Calculated properties

Task: estimate the GGA-PBE result for MnPtGa in F4̄3m, no. 216 (in the MnPtSb lattice).
Answer: electronic density of states near the Fermi level (within about 0.2 eV) 0.919 states/eV per atom, average Fermi velocity 3.676 10⁵ m/s, spin polarization near EF -51.42 % and maximum spin magnetic moment on a single atom 3.803 μB

Task: estimate the WC result for rock-salt zinc(II) oxide in Fm3̄m, no. 225 (biaxial ε∥ = +1%, (001) plane) (remark: doubtful: it includes the strain energy of another functional's geometry).
Answer: E_strained − E_unstrained 1.796 meV/atom

In experiments on unstrained SiO2 (P42/mnm), the optical gap is 8.75 eV (single crystal, 290 K, optical absorption threshold).
Q: What does GGA-PBE give for quartz (silicon dioxide) in P3₂21, no. 154 (biaxial ε∥ = -1.5%, (0001) plane)?
A: The calculated smallest direct gap is 5.958 eV.

Q: What does GGA-PBE give for Sn₂ZrSiO₆ in Amm2, no. 38 (in the Ge₂ZrSiO₆ lattice)?
A: The directionally averaged hole effective mass (harmonic mean) is 0.473 m_e.

Task: estimate the GGA-PBE result for PtNiSi2 in Pmn21 (+3% uniaxial strain along [010], other dimensions held).
Answer: calculated VBM–CBM gap 0.00 eV

Experiment gives unstrained Ta2O5 (Pmmm) a volume of 12.73 Å³/atom (diffraction).
Task: estimate the SevenNet-l3i5 (machine-learned potential) result for tantalum(V) oxide (Ta₂O₅) in C2/m, no. 12 (biaxial ε∥ = -1%, (001) plane).
Answer: V/N 13.6 Å3/atom

Q: What does EAM (force field) give for fluorite-type CuAl2 in Fm-3m?
A: The lowest zone-centre optic mode frequency (negative when imaginary) is 223.2 cm⁻¹.

Q: What does GGA-PBEsol give for TiPdZn₂ in P4/mmm, no. 123 (biaxial ε∥ = +0.8%, (100) plane)?
A: The V/N is 14.4 Å3/atom.

Q: What does PET-OMat-S (machine-learned potential) give for inverse spinel magnesium orthostannate in Imma, no. 74?
A: The V/N is 12.0 Å3/atom.

Task: estimate the GGA-PBE result for Sc₂Fe₂In in P4/mbm, no. 127.
Answer: maximum spin magnetic moment on a single atom 2.000 μB

Q: What does GGA-PBE give for cubic BZO?
A: The incompressibility is 150 GPa.

Q: What does r2SCAN meta-GGA give for Zn2SeTe in R3m (+3% uniaxial strain along [0001], other dimensions held)?
A: The E_strained − E_unstrained is 6.699 meV/atom and the σ_uniaxial (tensile > 0) is 3.070 GPa.

Task: estimate the GGA-PBEsol result for InGaN2 in R3m.
Answer: V/N 13.4 Å3/atom

Task: estimate the MACE-MPA-0+D3(BJ) (machine-learned potential) result for Cd2SeTe in P-4m2.
Answer: total-energy difference E − E_Cm 3.39 meV/atom

Q: What does MACE-MPA-0+D3(BJ) (machine-learned potential) give for In₃Ga₂AlSb₆ in Cm, no. 8?
A: The polycrystalline shear modulus in the Voigt-Reuss-Hill approximation is 20.49 GPa and the polycrystalline Young's modulus (Hill) is 53.95 GPa.

Q: What does DFT-LDA give for HfTe2 in P-3m1?
A: The lowest zone-centre optic mode frequency (negative when imaginary) is 106.2 cm⁻¹.